Q: What does MACE-MPA-0 (machine-learned potential) give for Sr2CuO3 (Immm)?
A: The volume is 14.9 Å³ per atom.
In experiments on it, the volume is 14.54 Å³/atom (diffraction).

Task: estimate the MACE-MPA-0 (machine-learned potential) result for PdInPb (#46).
Answer: GH 19.82 GPa, VRH Young's modulus 53.86 GPa, largest normal-mode wavenumber at the simulation cell's Brillouin-zone center 150.9 cm-1, formation energy referenced to the I4/mcm phases of PdIn2 and PdPb2 11.46 meV/atom, Voigt-Reuss-Hill Poisson ratio ν_VRH 0.358 and longitudinal sound velocity vl (polycrystalline) 2.924 km s⁻¹

Task: estimate the r²SCAN+rVV10 result for a neutral S vacancy defect in tavorite LiFeSO4F (#2) (32-atom cell) (remark: doubtful).
Answer: calculated widest gap in the density of states around EF 0.693 eV and calculated highest occupied to lowest unoccupied eigenvalue gap 0.693 eV

Task: estimate the r2SCAN meta-GGA result for P substituting for S (next to 1 Cu and 3 Rh) in Rh3Cu3S8 (R-3m) (12.5% P).
Answer: density of states N(E) averaged over approximately EF ± 0.4 eV 0.656 states/eV per atom

Q: What does r²SCAN+D3(BJ) give for a neutral W vacancy defect (next to 4 Pd, 6 Pt and 2 W) in W2Pt3Pd (#25) (36-atom cell, from the pure elements) (remark: doubtful: it includes the strain energy of another functional's geometry)?
A: The formation enthalpy is 2.32 eV.

Task: estimate the DFT (PBEsol) result for a (010) slab of MgV2Se4 (#12) (5.1 Å film).
Answer: total magnetic moment per atom 0.18 μB per atom

Task: estimate the DFT-LDA result for In5Sn6 (C2/m).
Answer: density of states N(E) averaged over approximately EF ± 0.4 eV 0.485 states/eV per atom

Task: estimate the r2SCAN meta-GGA result for a (100) slab of LaNi4In6 (#121) (10.0 Å film).
Answer: mean nearest-neighbour distance 2.592 Å, film thickness measured between the outermost atomic centers 9.058 Å and min. internuclear distance 2.401 Å

Task: estimate the BEEF-vdW result for a (11-20) slab of YAlCO (#186) (6.9 Å film).
Answer: ionisation energy 3.78 eV

Task: estimate the PET-OMat-S (machine-learned potential) result for PdCrO4 (I41md).
Answer: lowest Γ-point phonon frequency excluding acoustic modes (imaginary reported as negative) -77.07 cm-1

Task: estimate the BEEF-vdW result for Ti8Zn (#139).
Answer: density of states N(E) averaged over approximately EF ± 0.2 eV 1.339 states/eV per atom

Q: What does DFT-LDA give for a (110) slab of TiAl8 (#139) (12.2 Å film)?
A: The surface formation energy is 1.18 J/m².